VAu₄ in I4/mmm, #139, (001) in-plane biaxial strain of +3% by MACE-MPA-0 (machine-learned potential) (remark: without LO-TO splitting) -> highest optical phonon frequency at Γ 190 1/cm
V₄CrFe in P4/mmm, #123, (001) in-plane biaxial strain of +1% by HSE06 (remark: without LO-TO splitting) -> highest optical phonon frequency at Γ 369 1/cm
CsRbSn₂O₃ in R3̄m, #166, (101̄0) in-plane biaxial strain of -2.4% by LDA (remark: without LO-TO splitting) -> highest optical phonon frequency at Γ 687 1/cm
ZrNbGe₂Sb₂ in P4mm, #99, (001) in-plane biaxial strain of -3%, no out-of-plane cell relaxation by MACE-MPA-0 (machine-learned potential) (remark: without LO-TO splitting) -> highest optical phonon frequency at Γ 275 1/cm
hcp Ru in P63/mmc by LDA (remark: without LO-TO splitting) -> highest optical phonon frequency at Γ 270 1/cm
PSF3 in Pmn21 by PBEsol+D3 (remark: without LO-TO splitting) -> highest optical phonon frequency at Γ 915 1/cm
β-CdP₂ in P4₃2₁2, #96 by r2SCAN (remark: without LO-TO splitting) -> highest optical phonon frequency at Γ 468 1/cm; vs measured: highest zone-centre phonon 465.7 cm⁻¹ (single crystal, infrared reflectance)
SrCa₃S₄ in P4/mmm, #123, [110] axis strained uniaxially by +1.5% by vdW-DF2 (remark: without LO-TO splitting) -> highest optical phonon frequency at Γ 280 1/cm